Simulation summary

Ti<sub>3</sub>Co<sub>3</sub>Ge<sub>2</sub>Si (space group P3, no. 143), point defect Al<sub>Ge</sub> (next to 3 Co and 6 Ti), 1 out of 6 by MACE-MPA-0 (machine-learned potential) => substitution energy E<sub>sub</sub> 0.94 eV
ordered AlSb<sub>0.5</sub>P<sub>0.5</sub> (space group P-4m2, no. 115) by PBE0 => theoretical widest band gap in the vicinity of the Fermi level 2.100 eV, theoretical energy separation between the highest filled and lowest empty states 2.100 eV
C14 Laves phase KAu2 (space group P63/mmc) by PBE => a-axis length 5.786 Å, lattice parameter c 9.860 Å, ρ 10.06 g/cc, mean nearest-neighbour distance 3.068 Å, closest atom–atom distance 2.878 Å [measured: a = 5.623, c = 9.791 Å (diffraction)]
ordered In<sub>0.5</sub>Ga<sub>0.5</sub>Te (space group Pm, no. 6), neutral point defect Te<sub>In</sub> (site 1 of 3), simulation box of 24 atoms by r2SCAN (remark: doubtful) => DOS within ~0.4 eV of E<sub>F</sub> 0.398 states/eV per atom
TiN by PBE => cell volume per atom 9.6 Å³/atom [measured: volume 9.49 Å³/atom (diffraction)]
ordered Sn<sub>1.5</sub>Ge<sub>0.5</sub>C(11-20) surface (space group P3m1, no. 156), 3.8 Å thick film by PBE (remark: doubtful: it includes the strain energy of another functional's geometry) => surface energy per unit area 0.63 J m-2
GeSi<sub>2</sub>(001) surface (space group C2/m, no. 12), 3.8 Å slab, dangling bonds saturated with H by PBE => theoretical bandgap energy 1.94 eV
ordered Hf<sub>0.5</sub>Zr<sub>0.5</sub>C(10-10) surface (space group R-3m, no. 166), 4.7 Å thick film by PBE => DOS within ~0.2 eV of E<sub>F</sub> 0.862 states/eV per atom
Cd4ZnHgTe6 (space group Pm) by rSCAN (remark: doubtful: it includes the strain energy of another functional's geometry) => excess enthalpy over a mechanical mixture of Pm Cd<sub>2</sub>HgTe<sub>3</sub> and Pm Cd<sub>2</sub>ZnTe<sub>3</sub> 2.507 meV per atom
HfSeS (space group P3m1, no. 156), freestanding sheet, N = 4 layers by PBE+D3(BJ) (remark: doubtful) => valence band maximum below the vacuum level 5.59 eV
ordered Hf<sub>0.5</sub>Ti<sub>0.5</sub>O<sub>2</sub>(010) surface (space group P2<sub>1</sub>2<sub>1</sub>2, no. 18), 5.1 Å thick film by PBEsol => E<sub>vac</sub> − E<sub>CBM</sub> 3.71 eV
Zr<sub>2</sub>SnGeO<sub>8</sub> (space group I-42m, no. 121) by PBEsol => formation energy -2.62 eV atom⁻¹
LaYSc<sub>2</sub>O<sub>6</sub> (space group I-42m, no. 121) by SevenNet-l3i5 (machine-learned potential) => largest normal-mode wavenumber at the simulation cell's Brillouin-zone center 735.4 cm^-1
SrRu<sub>2</sub>As<sub>2</sub>(100) surface (space group I4/mmm, no. 139), 8.3 Å thick film by PBEsol => DOS within ~0.2 eV of E<sub>F</sub> 0.778 states/eV per atom
NiFeSb (space group R3m, no. 160), point defect Co<sub>Ni</sub>, 1 out of 8 by PBEsol => substitution energy E<sub>sub</sub> 0.07 eV
AgCu<sub>2</sub>Sn (space group P2<sub>1</sub>/m, no. 11) by PBE => DOS within ~0.2 eV of E<sub>F</sub> 0.281 states/eV per atom
ordered Sn<sub>0.25</sub>Si<sub>0.25</sub>Ge<sub>0.5</sub>(11-20) surface (space group R3m, no. 160), 8.4 Å slab, dangling bonds saturated with H by PBE => E<sub>vac</sub> − E<sub>CBM</sub> 3.63 eV
ScCu<sub>2</sub>InO<sub>4</sub>(11-20) surface (space group P-3m1, no. 164), 8.1 Å thick film by LDA => surface energy per unit area 1.17 J m-2
BaSrTi<sub>2</sub>O<sub>6</sub> (space group I4mm, no. 107), point defect F<sub>O</sub> (6-fold site), 1 out of 24 by SevenNet-l3i5 (machine-learned potential) => substitution energy E<sub>sub</sub> -0.90 eV
In<sub>3</sub>Ga<sub>2</sub>AlN<sub>6</sub> (space group P3m1, no. 156), point defect Fe<sub>Ga</sub> (site 2 of 2), 1 out of 6 by r2SCAN => a-axis length 3.348 Å, lattice parameter c 16.44 Å, ⟨d⟩ from the doped site to its 4 NNs 2.012 Å, lattice volume change on a per-atom basis 0.189 %
PdAu, thin (110)-oriented layer, ~10 Å slab cut parallel to {100} of the cubic parent structure, with Ag occupying the outermost Au sites by PBEsol => theoretical bandgap energy 0.00 eV
spinel Sn<sub>3</sub>N<sub>4</sub> (space group Fd-3m, no. 227), neutral point defect N<sub>i</sub>, simulation box of 28 atoms by PBEsol => maximum host-atom displacement 0.678 Å
ottemannite Sn<sub>2</sub>S<sub>3</sub>(010) surface, 3.8 Å thick film by PBE => E<sub>vac</sub> − E<sub>CBM</sub> 3.48 eV [measured: Sn2S3 (Pnma): electron affinity 3.56 eV (single crystal, 300 K, XPS and IPES)]
Cd4Se3S (space group P-43m) by PBE => formation energy -0.63 eV atom⁻¹